RbCuAlN2 (P-4m2), -0.5% biaxial strain in the (001) plane
functional: LDA
calculated band gap: 0.00 eV

monoclinic Mo2TiS6 (#12), lattice fixed to that of Hf2TiS6
functional: LDA
density of states within about 0.2 eV of the Fermi level: 0.382 states/eV per atom

orthorhombic Pb2FeNbO6 (#38)
functional: PET-OMat-S (machine-learned potential)
volume: 13.7 Å³ per atom

Bi2Te3-type In2Te3 (R-3m)
functional: rev-vdW-DF2
volume: 30.8 Å³ per atom
lab value: In2Te3 (F-43m): volume 35.18 Å³/atom (diffraction)